{"compound": "rocksalt CsH", "space_group": "Fm-3m, No. 225", "method": "revPBE+D3", "bulk modulus [GPa]": 9, "lab value": "bulk modulus = 7.6 GPa (X-ray diffraction)"}
{"compound": "ferroselite (FeSe2)", "method": "LDA", "bulk modulus [GPa]": 149, "lab value": "bulk modulus = 121.6 GPa (marcasite type (ferroselite), single crystal, 298 K, second-order Birch-Murnaghan fit to 46 GPa, X-ray diffraction under pressure)"}
{"compound": "scheelite-type CaMoO4", "method": "LDA", "bulk modulus [GPa]": 95, "lab value": "bulk modulus = 81 GPa (powellite, single crystal, 298 K, adiabatic)"}
{"compound": "helvine (Be3Mn4O12SSi3)", "method": "vdW-DF-cx", "bulk modulus [GPa]": 115, "lab value": "bulk modulus = 111 GPa (helvite, single crystal, single-crystal compression)"}